DFT results

Task: estimate the PET-OMat-S (machine-learned potential) result for SnMgAsSb (R3m, No. 160).
Answer: bulk modulus 35 GPa

Task: estimate the r2SCAN+D3(BJ) result for YCdRbBr<sub>5</sub>Cl (P1, No. 1) (+2% strain along the [001] axis, no transverse cell relaxation).
Answer: mean electronic relative permittivity 2.828 and long-wavelength refractive index (mean over directions) 1.682

Task: estimate the DFT-PBEsol result for CdHg₄SSeTe₃ (Cm).
Answer: shear modulus (Hill average) 14.51 GPa, Young's modulus (Hill average) 39.37 GPa, highest zone-centre vibration of the computed cell 233.1 cm⁻¹, energy of mixing from Cd5SSeTe3 and Hg5SSeTe3 in the Cm structure -9.915 meV/atom, Poisson's ratio (Hill average) 0.357 and longitudinal speed of sound in a polycrystal 2.947 km/s

Q: What does DFT (LDA) give for Mo<sub>2</sub>VN<sub>3</sub> (R32, No. 155)?
A: The volume is 9.2 Å³/atom.

Q: What does DFT-HSE06 give for RuW<sub>2</sub>Ta<sub>3</sub> (P3m1, No. 156) (remark: doubtful: it includes the strain energy of another functional's geometry)?
A: The formation energy is -0.16 eV/atom.

Q: What does rMS-RPBEl give for AlSr<sub>2</sub>O<sub>4</sub> (I4/mmm, No. 139)?
A: The volume is 13.4 Å³/atom.

Task: estimate the DFT-PBEsol result for AgLaSi (I4<sub>1</sub>md, No. 109) ((001) biaxial strain, ε<sub>∥</sub> = +2.4%, ε<sub>⊥</sub> = 0) (remark: without LO-TO splitting).
Answer: highest zone-center phonon 278 cm-1

Task: estimate the DFT-HSE06 result for Ga<sub>2</sub>ZnAuLa (I-4m2, No. 119).
Answer: calculated band gap 0.00 eV

Q: What does PET-OMat-S (machine-learned potential) give for VWP2 (P-3m1)?
A: The elastic constant C44 is 223.0 GPa, the Poisson's ratio (Hill average) is 0.214, the longitudinal speed of sound in a polycrystal is 6.441 km/s, the transverse speed of sound in a polycrystal is 3.885 km/s and the elastic Debye temperature is 531.4 K.

Q: What does PET-OMat-S (machine-learned potential) give for PbSnGe<sub>2</sub> (P3m1, No. 156)?
A: The shear modulus (Hill average) is 22.53 GPa, the Young's modulus (Hill average) is 57.00 GPa, the elastic constant C11 is 74.92 GPa, the elastic constant C12 is 24.93 GPa, the elastic constant C13 is 21.22 GPa and the elastic constant C33 is 79.28 GPa.

Q: What does DFT-PBEsol give for Sr2PtCo3 (R-3m)?
A: The magnetic moment is 0.64 μB/atom.

Q: What does rev-vdW-DF2 give for AlBN<sub>2</sub> (Pmn2<sub>1</sub>, No. 31)?
A: The volume is 8.1 Å³/atom.

Task: estimate the DFT-PBEsol result for SnSi<sub>3</sub> (P-4m2, No. 115) (uniaxial strain ∥ [100]: +1.5%) (remark: doubtful: the gap is so narrow that the bands may be crossed or inverted).
Answer: calculated smallest direct gap 0.259 eV

Q: What does DFT-PBEsol give for In<sub>4</sub>NP<sub>3</sub> (R3m, No. 160) (+1% biaxial strain parallel to (0001)) (remark: doubtful: the average over energy may be far from the value at the Fermi level itself, and can even change the other way)?
A: The density of states within about 0.2 eV of the Fermi level is 0.060 states/eV per atom.

Q: What does WC give for Si<sub>5</sub>C (P3m1, No. 156) (keeping the Ge<sub>5</sub>C lattice)?
A: The density of states within about 0.2 eV of the Fermi level is 0.064 states/eV per atom.

Q: What does DFT-PBEsol give for Cu2STe (P-4m2) (+2.4% biaxial strain in the (100) plane)?
A: The density of states within about 0.2 eV of the Fermi level is 0.630 states/eV per atom, the mean Fermi velocity is 4.652 10⁵ m/s, the Drude plasma energy (mean over directions) is 4.738 eV, the resistivity times mean free path, ρλ (mean over directions) is 12.29 10⁻¹⁶ Ω m², the energy relative to the unstrained cell is 5.943 meV/atom and the mean in-plane stress, positive in tension is 1.750 GPa.

Task: estimate the DFT-r2SCAN result for Al<sub>2</sub>GaScN<sub>4</sub> (P-42m, No. 111) (+1% biaxial strain parallel to (001)) (remark: without LO-TO splitting).
Answer: highest zone-center phonon 712 cm-1

Task: estimate the GFN1-xTB (tight binding) result for anti-rutile dititanium nitride (uniaxial strain ∥ [110]: +0.75%).
Answer: energy relative to the unstrained cell 0.214 meV/atom and uniaxial stress, positive in tension 0.674 GPa

Q: What does DFT-r2SCAN give for Li<sub>3</sub>HF<sub>2</sub> (P-3m1, No. 164)?
A: The density is 2.068 g/cm³, the mean distance to the nearest neighbour is 1.998 Å, the lattice constant a is 2.824 Å, the lattice constant c is 6.956 Å and the mean distance from the Li site to its 6 nearest neighbours is 2.000 Å.

Q: What does DFT-PBEsol give for MoSi<sub>2</sub>C<sub>3</sub> (P3m1, No. 156)?
A: The density of states within about 0.2 eV of the Fermi level is 0.242 states/eV per atom, the shear modulus (Hill average) is 125.3 GPa, the Young's modulus (Hill average) is 317.0 GPa, the elastic constant C11 is 426.7 GPa, the elastic constant C12 is 133.0 GPa and the elastic constant C13 is 107.0 GPa.

Task: estimate the DFT-r2SCAN result for AuNbTi (P4/nmm, No. 129) (at p = 16 GPa).
Answer: density of states within about 0.2 eV of the Fermi level 0.824 states/eV per atom

Q: What does DFT-PBEsol give for Mg3V2O8 (Cmce) (+1% biaxial strain in the (100) plane)?
A: The static dielectric constant is 9.6.
In the lab, unstrained Mg3V2O8 (orthorhombic, Cmce) shows a static permittivity of 9.1 (ceramic, at microwave frequency).

Q: What does DFT (LDA) give for Mg<sub>3</sub>BeSe<sub>4</sub> (I-42m, No. 121)?
A: The calculated band gap is 2.44 eV.

Task: estimate the PBEsol0 result for CuPt-ordered InAlP2 (R3m) (+1% uniaxial strain along [0001]).
Answer: calculated smallest direct gap 2.906 eV
In the lab, Al0.5In0.5P (alloy, F-43m) shows a smallest direct gap of 2.69 eV (film, 5 K).

Q: What does DFT-HSE06 give for Hg<sub>2</sub>CdMgTe<sub>4</sub> (P-42m, No. 111)?
A: The formation energy is -0.54 eV/atom.

Task: estimate the DFT-r2SCAN result for Sn4ZrS5Se5 (P3m1) (remark: doubtful: it includes the strain energy of another functional's geometry).
Answer: formation energy -0.70 eV/atom

Q: What does HSE12s give for ZnPdMgBa (Cm, No. 8)?
A: The calculated band gap is 0.00 eV.

Task: estimate the AM05 result for Co<sub>2</sub>Cr (Immm, No. 71).
Answer: density of states within about 0.2 eV of the Fermi level 1.363 states/eV per atom, mean Fermi velocity 2.625 10⁵ m/s, spin polarisation near the Fermi level -26.95 % and largest spin moment on one atom 0.584 μB

Q: What does DFT-r2SCAN give for Sn<sub>2</sub>SrCs<sub>2</sub>Se<sub>2</sub>S<sub>2</sub> (C2/m, No. 12)?
A: The electron effective mass is 0.50 m_e.

Q: What does DFT-HSE06 give for Al<sub>3</sub>Ga<sub>2</sub>InAs<sub>6</sub> (P3m1, No. 156) (remark: doubtful: the cell isn't fully relaxed)?
A: The calculated smallest direct gap is 1.422 eV.

Q: What does SevenNet-0 (machine-learned potential) give for SnGe<sub>5</sub> (Imm2, No. 44) (remark: without LO-TO splitting)?
A: The highest zone-center phonon is 204 cm-1.

Task: estimate the HSE06+D3 result for vanadyl arsenate (VAsO<sub>5</sub>) (P4/nmm, No. 129) (keeping the VPO<sub>5</sub> lattice).
Answer: lowest optical phonon at the zone centre (negative if imaginary) -134.7 cm⁻¹